DFT results

formula  symmetry  method  cell volume per atom [Å³ per atom]  lab value
KNaPuSe₃  P2₁/m  r2SCAN+rVV10  28.1  -
HfNbGaC  P3̄m1  DFT-r2SCAN  15.3  -
La₂Au₃InAl₄  P4̄m2  DFT-r2SCAN  21.3  -
V₆GeSb  Pm3̄  DFT-r2SCAN  14.1  -
Ni₂Fe₃Cr(PO₄)₆  R3  r2SCAN+U  11.8  -
Pd₅AlSe  P4/mmm  DFT-r2SCAN  15.8  -
HfTi₂NiPd₃As₄  Pm  DFT-r2SCAN  16.6  -
BaCuAl₂  Cmcm  DFT-r2SCAN  23.8  -
Pt₄GaBi₅  C2/m  DFT-r2SCAN  24.6  -
C₁₆H₁₈Cu₃N₂O₁₈P₄  P1̄  r2SCAN+rVV10  9.7  volume 10.15 Å³/atom (295 K, diffraction)
Ti₂V₅Mo₄  C2/m  DFT-r2SCAN  14.6  -
K₄HfO₄  P1̄  DFT-r2SCAN  20.2  -
Gd₂Co₁₂P₇  P6̄  DFT-r2SCAN  11.9  -
CsLiHgS₂  Cmme  r2SCAN+rVV10  26.9  -
ScMnRh₂  P4/mmm  DFT-r2SCAN  15.3  -
RbAgYCl₆  C2  r2SCAN+rVV10  31.2  -